## 1T-TiS2, at a (0001) biaxial strain of +1.5%
DFT-PBE results
remark: doubtful: the average over energy may be far from the value at the Fermi level itself, and can even change the other way
near-Fermi-level density of states (DOS, window half-width ≈ 0.4 eV): 0.206 states/eV per atom

## SnGe (P63mc)
DFT-PBEsol results
lattice parameter along the a axis: 4.311 Å
c-axis lattice parameter: 7.086 Å
theoretical density: 5.573 g/cm3
nearest-neighbor distance averaged over all atoms: 2.642 Å
d_min (non-H atoms only): 2.642 Å

## Nb3B2 (P4/mbm), (100) surface, 6.2 Å film
DFT (LDA) results
E_vac − EF: 4.19 eV
measured: Nb3B2 (P4/mbm): work function 3.3 eV (thermionic emission)

## Bi3Na (Pm-3m, no. 221)
DFT-r2SCAN results
volume: 30.0 Å³/atom

## Ge (P-3m1, no. 164), neutral vacancy (V_{Ge}), 36-atom simulation cell, with respect to the elemental phases
DFT (LDA) results
remark: doubtful: it includes the strain energy of another functional's geometry
defect formation energy: 2.78 eV
measured: Ge (Fd-3m): vacancy formation energy 2 eV (quenching)

## rock-salt TaC (Fm-3m)
DFT-PBE results
volume: 11.2 Å³/atom
measured: volume 11.04 Å³/atom (diffraction)

## ZrN (P63/mmc, no. 194), (10-10) surface, 5.5 Å thick layer
DFT-PBE results
E_vac − EF: 3.80 eV
measured: ZrN (Fm-3m): work function 3.9 eV

## ordered Hf0.25Zr0.5Ti0.25N (Pmm2, no. 25), neutral zirconium vacancy (V_{Zr}) (site 2 of 2), supercell of 32 atoms
SCAN results
near-Fermi-level density of states (DOS, window half-width ≈ 0.4 eV): 0.340 states/eV per atom

## MoTiN2 (P-6m2, no. 187)
MACE-MPA-0 (machine-learned potential) results
E_f: -0.92 eV/atom

## LuF3 (P-3m1, no. 164), (10-10) surface, 6.7 Å thick layer
revPBE results
EA: 1.40 eV

## ZrSeTe (P-3m1, no. 164), substitutional nitrogen on the selenium site (N_{Se}), 1 out of 8
MACE-MPA-0 (machine-learned potential) results
remark: doubtful: it includes the strain energy of another functional's geometry
ΔE_sub: 0.31 eV

## Nb3Ta3As2P4 (Cm, no. 8)
PET-OMat-S (machine-learned potential) results
bulk modulus K: 187 GPa

## Pb4SOSeTe (P2/m)
DFT-PBE results
volume: 28.2 Å³/atom

## ordered Al0.5InGa0.5O3 (R3, no. 146)
DFT-PBEsol results
E_f: -2.07 eV/atom

## NaAg2 (Fd-3m), In substituting for Na, 1 in 8
DFT-PBE results
ΔE_sub: 0.36 eV

## AlPt2Ti2As (Pmn21, no. 31), (100) surface, 7.7 Å thick layer
DFT-PBEsol results
nearest-neighbor distance averaged over all atoms: 2.489 Å
slab thickness d between the centres of the outermost atoms: 6.430 Å
closest atom–atom distance: 2.407 Å